{"compound": "NiAl2Cu5", "space_group": "Pmmm", "method": "DFT-r2SCAN", "mass per unit volume [g cm⁻³]": 7.451, "mean nearest-neighbor separation [Å]": 2.533, "a-axis length [Å]": 2.696, "unit-cell edge length b [Å]": 5.140, "unit-cell edge length c [Å]": 6.920, "mean distance d_avg of the 12 nearest atoms from the Al site [Å]": 2.573}
{"compound": "La2Y2O4I3Br", "space_group": "I4mm", "method": "HSE06+D3", "mass per unit volume [g cm⁻³]": 5.453, "mean nearest-neighbor separation [Å]": 2.645, "a-axis length [Å]": 5.644, "unit-cell edge length c [Å]": 18.74, "mean distance d_avg of the 4 nearest atoms from the Y site [Å]": 2.255}
{"compound": "RuCo2NiGe2", "space_group": "P3m1", "method": "DFT-PBEsol", "mass per unit volume [g cm⁻³]": 9.873, "mean nearest-neighbor separation [Å]": 2.408, "a-axis length [Å]": 4.049, "unit-cell edge length c [Å]": 5.011, "mean distance d_avg of the 14 nearest atoms from the Ge site [Å]": 2.669}
{"compound": "Sn2ZnSSe2", "space_group": "Cmc2_1", "method": "DFT-r2SCAN", "mass per unit volume [g cm⁻³]": 4.820, "mean nearest-neighbor separation [Å]": 2.483, "a-axis length [Å]": 17.00, "unit-cell edge length b [Å]": 6.404, "unit-cell edge length c [Å]": 6.239, "mean distance d_avg of the 4 nearest atoms from the Sn site [Å]": 2.910}
{"compound": "Y2CoFeCSi2", "space_group": "Cm", "method": "DFT-r2SCAN", "mass per unit volume [g cm⁻³]": 5.619, "mean nearest-neighbor separation [Å]": 2.140, "a-axis length [Å]": 10.51, "unit-cell edge length b [Å]": 3.878, "unit-cell edge length c [Å]": 6.773, "β (conventional cell) [°]": 129.4}
{"compound": "CdBi2", "space_group": "P-3m1", "method": "DFT-PBEsol", "mass per unit volume [g cm⁻³]": 9.776, "a-axis length [Å]": 4.415, "unit-cell edge length c [Å]": 5.336, "mean distance d_avg of the 6 nearest atoms from the Cd site [Å]": 3.072}
{"compound": "Lu2SnTe", "space_group": "I-42d", "method": "DFT-r2SCAN", "mass per unit volume [g cm⁻³]": 6.270, "mean nearest-neighbor separation [Å]": 2.922, "a-axis length [Å]": 6.689, "unit-cell edge length c [Å]": 14.12, "mean distance d_avg of the 4 nearest atoms from the Lu site [Å]": 2.952}
{"compound": "FeAu", "space_group": "R-3m", "system": "spins antiparallel between neighbouring (0001) planes", "method": "DFT-PBEsol", "mass per unit volume [g cm⁻³]": 14.41, "mean nearest-neighbor separation [Å]": 2.713}
{"compound": "SiSn", "space_group": "F-43m", "method": "DFT-r2SCAN", "mass per unit volume [g cm⁻³]": 4.479, "mean nearest-neighbor separation [Å]": 2.605, "a-axis length [Å]": 6.015, "shortest Sn–X distance (X any atom) [Å]": 2.605}
{"compound": "L10 CoNi", "space_group": "P4/mmm", "system": "optimized from a Cmmm geometry", "method": "DFT-PBEsol", "mass per unit volume [g cm⁻³]": 9.411, "mean nearest-neighbor separation [Å]": 2.425, "a-axis length [Å]": 2.425, "unit-cell edge length c [Å]": 3.530, "shortest Ni–X distance (X any atom) [Å]": 2.425}
{"compound": "Sn2C5Si", "space_group": "Pmm2", "method": "DFT-r2SCAN", "mass per unit volume [g cm⁻³]": 5.179, "mean nearest-neighbor separation [Å]": 1.765, "a-axis length [Å]": 2.630, "unit-cell edge length b [Å]": 3.136, "unit-cell edge length c [Å]": 12.66, "mean distance d_avg of the 4 nearest atoms from the C site [Å]": 1.879}
{"compound": "Zn2HfPbO6", "space_group": "R3", "method": "DFT-r2SCAN", "mass per unit volume [g cm⁻³]": 8.558, "mean nearest-neighbor separation [Å]": 2.025, "a-axis length [Å]": 5.351, "unit-cell edge length c [Å]": 28.75, "mean distance d_avg of the 6 nearest atoms from the Pb site [Å]": 2.180}
{"compound": "Eu2O2Se", "space_group": "P-3m1", "method": "DFT-PBEsol", "mass per unit volume [g cm⁻³]": 7.656, "mean nearest-neighbor separation [Å]": 2.446, "a-axis length [Å]": 3.870, "unit-cell edge length c [Å]": 6.938, "mean distance d_avg of the 6 nearest atoms from the Se site [Å]": 3.016, "measured": "a = 3.902 Å (single crystal, 100 K, single-crystal X-ray diffraction)"}
{"compound": "Nb4Ga2BC", "space_group": "P-3m1", "method": "DFT-r2SCAN", "mass per unit volume [g cm⁻³]": 7.500, "mean nearest-neighbor separation [Å]": 2.364}
{"compound": "Hf3TiCu2", "space_group": "Amm2", "method": "DFT-PBEsol", "mass per unit volume [g cm⁻³]": 11.32, "mean nearest-neighbor separation [Å]": 2.757, "a-axis length [Å]": 4.362, "unit-cell edge length b [Å]": 4.373, "unit-cell edge length c [Å]": 10.93, "mean distance d_avg of the 8 nearest atoms from the Cu site [Å]": 2.779}
{"compound": "Li2VF6", "space_group": "P-31m", "method": "DFT-PBEsol", "mass per unit volume [g cm⁻³]": 3.318, "mean nearest-neighbor separation [Å]": 1.890, "a-axis length [Å]": 4.849, "unit-cell edge length c [Å]": 4.394, "mean distance d_avg of the 6 nearest atoms from the V site [Å]": 1.854}
{"compound": "MgScTa", "space_group": "I4mm", "method": "DFT-r2SCAN", "mass per unit volume [g cm⁻³]": 6.634, "mean nearest-neighbor separation [Å]": 2.930, "a-axis length [Å]": 2.930, "unit-cell edge length c [Å]": 14.59, "mean distance d_avg of the 12 nearest atoms from the Ta site [Å]": 3.039}
{"compound": "CuHgTlTe3", "space_group": "Cm", "method": "DFT-r2SCAN", "mass per unit volume [g cm⁻³]": 7.197, "mean nearest-neighbor separation [Å]": 2.669, "a-axis length [Å]": 15.03, "unit-cell edge length b [Å]": 4.521, "unit-cell edge length c [Å]": 6.386, "β (conventional cell) [°]": 115.1}
{"compound": "NbIr2Fe", "space_group": "Cmcm", "method": "DFT-PBEsol", "mass per unit volume [g cm⁻³]": 16.07, "mean nearest-neighbor separation [Å]": 2.637, "a-axis length [Å]": 5.423, "unit-cell edge length b [Å]": 9.368, "unit-cell edge length c [Å]": 4.340, "mean distance d_avg of the 12 nearest atoms from the Fe site [Å]": 2.681}
{"compound": "PbGeSi3", "space_group": "C2/m", "method": "DFT-r2SCAN", "mass per unit volume [g cm⁻³]": 5.057, "mean nearest-neighbor separation [Å]": 2.417, "a-axis length [Å]": 13.38, "unit-cell edge length b [Å]": 4.075, "unit-cell edge length c [Å]": 9.996, "β (conventional cell) [°]": 118.7}
{"compound": "Li3AsSSe3", "space_group": "Cm", "method": "DFT-PBEsol", "mass per unit volume [g cm⁻³]": 3.373, "mean nearest-neighbor separation [Å]": 2.329, "a-axis length [Å]": 8.308, "unit-cell edge length b [Å]": 8.344, "unit-cell edge length c [Å]": 6.593, "β (conventional cell) [°]": 128.2}
{"compound": "CdZnTe2", "space_group": "Aem2", "method": "DFT-HSE06", "mass per unit volume [g cm⁻³]": 5.618, "mean nearest-neighbor separation [Å]": 2.705, "a-axis length [Å]": 9.002, "unit-cell edge length b [Å]": 8.978, "unit-cell edge length c [Å]": 12.67}
{"compound": "RuPtPdNi5", "space_group": "P4/mmm", "method": "DFT-PBEsol", "mass per unit volume [g cm⁻³]": 12.13, "mean nearest-neighbor separation [Å]": 2.509, "a-axis length [Å]": 3.668, "unit-cell edge length c [Å]": 7.082, "mean distance d_avg of the 12 nearest atoms from the Ru site [Å]": 2.519}
{"compound": "Sc3Al2Ga2N7", "space_group": "R3m", "method": "DFT-HSE06", "mass per unit volume [g cm⁻³]": 5.111, "mean nearest-neighbor separation [Å]": 2.125, "a-axis length [Å]": 3.050, "unit-cell edge length c [Å]": 51.58, "mean distance d_avg of the 6 nearest atoms from the Al site [Å]": 2.092}